Calculated properties

GeSi5N8 (space group Pm), +0.75% biaxial strain in the (001) plane; DFT (PBE); calculated Eg 3.82 eV
W2Se3Te (space group P3m1); HSE06@PBE; calculated Eg 1.14 eV
AsSb3Se3Te3 (space group Cm), under an applied pressure of 2 GPa; PBE+D3(BJ); a-axis length 14.23 Å; unit-cell parameter b 3.990 Å; unit-cell parameter c 9.404 Å; ρ 6.601 g/cm^3; mean nearest-neighbour distance 2.706 Å; minimum first-shell distance around As 2.567 Å
wurtzite InP (space group P63mc); DFT-LDA; V/N 24.6 Å³/atom; vs lab value: InP (F-43m): volume 25.41 Å³/atom (diffraction)
MnCoV4O12 (space group C2); r2SCAN meta-GGA; magnetization M 0.11 Bohr magnetons per atom
Cd2ZnSeTe2 (space group P3m1), (0001) plane strained biaxially by +1.5%, remaining dimensions unchanged; DFT (PBEsol); average electron effective mass 0.05 m_e
antiperovskite Ca3SnO, (001) plane strained biaxially by +1.5%, remaining dimensions unchanged; DFT (PBEsol) (remark: without LO-TO splitting); highest-frequency Γ mode without LO–TO splitting 301 cm-1
beta-tin Si (space group I41/amd); DFT-LDA; V/N 14.8 Å³/atom; vs lab value: Si (Fd-3m): volume 20.02 Å³/atom (diffraction)
B2 ruthenium monosilicide, -4.5% [001] uniaxial strain, lateral dimensions fixed; DFT (PBEsol); mean nearest-neighbour distance 2.487 Å; minimum first-shell distance around Si 2.487 Å; maximum distance from Si to its first-shell neighbors 2.487 Å
TaNbMo2S8 (space group Pm); rVV10; calculated Eg 0.00 eV
L11 NiCu (space group R-3m); DFT (PBEsol) (remark: doubtful); DOS near EF (about ±0.2 eV) 0.851 states/eV per atom; E − E(P-6m2) -26.83 meV/atom
LaInAs (space group I41md); DFT-LDA (remark: doubtful: it includes the strain energy of another functional's geometry); formation energy -0.73 eV atom⁻¹
RuIr3O8 (space group R-3), -1.6% (0001) biaxial strain; DFT (PBE); V/N 9.7 Å³/atom
LiBeAs (space group P63/mmc); DFT (PBE); ρ 3.207 g/cm^3; mean nearest-neighbour distance 2.419 Å; a-axis length 3.777 Å; unit-cell parameter c 7.619 Å; average of the 3 shortest interatomic distances from the As site 2.180 Å; vs lab value: LiBeAs (ZrSiS type, P4/nmm): density 3.41 g/cm³ (single crystal)
TiRuO3 (space group R3c), under an applied pressure of 5 GPa; r2SCAN meta-GGA; average electron effective mass 1.34 m_e
stannic chloride (space group P2/c), using the ZrCl4 cell parameters; PBE+D3(BJ); mean nearest-neighbour distance 2.414 Å; average of the 6 shortest interatomic distances from the Sn site 2.496 Å
D019 Ti3Ga (space group P63/mmc), +1.5% [11-20] uniaxial strain, lateral dimensions fixed; r2SCAN meta-GGA; mean nearest-neighbour distance 2.794 Å; minimum first-shell distance around Ti 2.789 Å; maximum distance from Ti to its first-shell neighbors 2.980 Å
tin(II) sulfide (space group Pnma), under uniaxial strain of -2% in the [001] direction; SevenNet-l3i5 (machine-learned potential); strain energy 0.495 meV/atom; applied uniaxial stress (σ > 0 for tension) -0.318 GPa
Sn5O6 (space group P21/c), under uniaxial strain of -2% in the [001] direction; PBE+D3(BJ); V/N 17.4 Å³/atom
Ge2Pb9C (space group P3m1); r²SCAN+rVV10 (remark: doubtful: it includes the strain energy of another functional's geometry); formation energy 0.57 eV atom⁻¹
WMoN2 (space group P3m1), (0001) plane strained biaxially by +2.4%, remaining dimensions unchanged; r2SCAN meta-GGA; DOS near EF (about ±0.4 eV) 0.719 states/eV per atom
lanthanum aluminum oxide (space group Imma), under an applied pressure of 1.5 GPa; DFT (PBEsol) (remark: doubtful); directional harmonic mean hole mass ⟨1/mh*⟩⁻¹ 1.528 m_e
In2SeS (space group P-6m2), -1.5% [11-20] uniaxial strain, lateral dimensions fixed; PBE+D3(BJ); strain energy 1.437 meV/atom; applied uniaxial stress (σ > 0 for tension) -1.066 GPa
K2S2O4ClF (space group Pm), under uniaxial strain of -2% in the [100] direction; DFT (PBEsol) (remark: doubtful); average electron effective mass 0.44 m_e